{"formula": "Ca3PBrI2", "sg": "Pm", "xc": "DFT (PBEsol)", "remark": "doubtful: it relaxed to a cell whose proportions differ from the given one's by over 8%; without LO-TO splitting", "highest zone-center phonon frequency [cm⁻¹]": 287}
{"formula": "ZnLa2Ge", "sg": "Fm-3m, cubic", "xc": "SevenNet-l3i5 (machine-learned potential)", "remark": "without LO-TO splitting", "highest zone-center phonon frequency [cm⁻¹]": 113}
{"formula": "Ga2LuGe2", "sg": "I4/mmm, tetragonal", "xc": "DFT (PBEsol)", "remark": "without LO-TO splitting", "highest zone-center phonon frequency [cm⁻¹]": 238}
{"formula": "GaAl2InAs2Sb2", "sg": "Pm, monoclinic", "xc": "DFT (PBEsol)", "remark": "without LO-TO splitting", "highest zone-center phonon frequency [cm⁻¹]": 350}
{"formula": "MoPt2-type Pt2V", "case": "-2.25% biaxial strain in the (010) plane, other dimensions held", "xc": "DFT (PBEsol)", "remark": "without LO-TO splitting", "highest zone-center phonon frequency [cm⁻¹]": 259}
{"formula": "pyrite-type tin dioxide", "sg": "Pa-3, cubic", "case": "-0.5% uniaxial strain along [111]", "xc": "rigid-ion Morse (force field)", "remark": "without LO-TO splitting", "highest zone-center phonon frequency [cm⁻¹]": 776, "experiment": "unstrained SnO2 (rutile (cassiterite), P42/mnm): highest zone-centre phonon 773 cm⁻¹ (Raman)"}
{"formula": "SrGeS2", "sg": "R-3m, rhombohedral", "xc": "PET-OMat-S (machine-learned potential)", "remark": "without LO-TO splitting", "highest zone-center phonon frequency [cm⁻¹]": 238}
{"formula": "HfPtPdCu", "sg": "I-4m2", "case": "+0.8% biaxial strain in the (001) plane", "xc": "hybrid DFT (HSE06)", "remark": "without LO-TO splitting", "highest zone-center phonon frequency [cm⁻¹]": 177}
{"formula": "Pd3NbMg2", "sg": "P4/mmm, tetragonal", "xc": "DFT (PBEsol)", "remark": "without LO-TO splitting", "highest zone-center phonon frequency [cm⁻¹]": 293}
{"formula": "MoZr5N6", "sg": "P-6m2, hexagonal", "xc": "SevenNet-l3i5 (machine-learned potential)", "remark": "without LO-TO splitting", "highest zone-center phonon frequency [cm⁻¹]": 748}
{"formula": "VLiMgO4", "sg": "Cmcm, orthorhombic", "case": "at 5 GPa", "xc": "DFT (PBEsol)", "remark": "without LO-TO splitting", "highest zone-center phonon frequency [cm⁻¹]": 923}
{"formula": "Sn4CaSe3S2", "sg": "Cm, monoclinic", "xc": "DFT (r2SCAN)", "remark": "without LO-TO splitting", "highest zone-center phonon frequency [cm⁻¹]": 210}
{"formula": "ZrPtSi", "sg": "Pnma", "xc": "DFT (r2SCAN)", "remark": "without LO-TO splitting", "highest zone-center phonon frequency [cm⁻¹]": 382}
{"formula": "GaInSe2", "sg": "Pmn2_1, orthorhombic", "xc": "DFT-LDA", "remark": "without LO-TO splitting", "highest zone-center phonon frequency [cm⁻¹]": 270}
{"formula": "AlGa2In2Sb5", "sg": "I-4m2, tetragonal", "xc": "DFT (r2SCAN)", "remark": "without LO-TO splitting", "highest zone-center phonon frequency [cm⁻¹]": 320}
{"formula": "C2ClNO", "sg": "P-1", "case": "at 1.5 GPa", "xc": "rVV10", "remark": "without LO-TO splitting", "highest zone-center phonon frequency [cm⁻¹]": 2226}
{"formula": "CaB2Se4", "sg": "Cccm", "case": "on the lattice of CaB2S4", "xc": "DFT (r2SCAN)", "remark": "without LO-TO splitting", "highest zone-center phonon frequency [cm⁻¹]": 769}
{"formula": "InNa3P2", "sg": "Ibam, orthorhombic", "xc": "DFT (r2SCAN)", "remark": "without LO-TO splitting", "highest zone-center phonon frequency [cm⁻¹]": 294}
{"formula": "NbTiLa2Ge2", "sg": "P-4m2, tetragonal", "xc": "HISS", "remark": "without LO-TO splitting", "highest zone-center phonon frequency [cm⁻¹]": 274}
{"formula": "HgSnS2", "sg": "P3m1, trigonal", "xc": "PET-OMAD-S (machine-learned potential)", "remark": "doubtful: it relaxed to a cell whose proportions differ from the given one's by over 8%; without LO-TO splitting", "highest zone-center phonon frequency [cm⁻¹]": 341}
{"formula": "OsLaSi3", "sg": "I4mm, tetragonal", "case": "-3% biaxial strain in the (001) plane", "xc": "DFT (r2SCAN)", "remark": "without LO-TO splitting", "highest zone-center phonon frequency [cm⁻¹]": 415}
{"formula": "In2LiAgSe4", "sg": "I-4, tetragonal", "xc": "DFT (r2SCAN)", "remark": "without LO-TO splitting", "highest zone-center phonon frequency [cm⁻¹]": 322}
{"formula": "SrPdAlSi2", "sg": "I-4m2", "xc": "DFT (PBEsol)", "remark": "without LO-TO splitting", "highest zone-center phonon frequency [cm⁻¹]": 393}
{"formula": "Pb3Mn2Se2Te3", "sg": "R3m, rhombohedral", "xc": "SevenNet-l3i5 (machine-learned potential)", "remark": "not the ground state; without LO-TO splitting", "highest zone-center phonon frequency [cm⁻¹]": 153}